Computed values

[DFT-r2SCAN] Ti9BaC6O6 [C2/m]: B_0 = 153 GPa
[r2SCAN+rVV10] HfGeSe [P4/nmm]: B_0 = 121 GPa
[r2SCAN+rVV10] X1-lutetium oxyorthosilicate: B_0 = 126 GPa; vs measured: Lu2SiO5 (C2/c): bulk modulus = 113 GPa (polycrystal, 295 K, impulse excitation)
[DFT-PBEsol] Al2Ru2La2B [I4/mmm]: B_0 = 82 GPa
[DFT-PBEsol] Os3ReV12 [Pm-3m]: B_0 = 264 GPa
[r2SCAN+rVV10] RuLa32Te23 [I-4]: B_0 = 60 GPa
[DFT-r2SCAN] Sc2Nb5Ga3Al20 [Amm2]: B_0 = 116 GPa
[DFT-r2SCAN] Ni9Pa2P [Pmmm]: B_0 = 204 GPa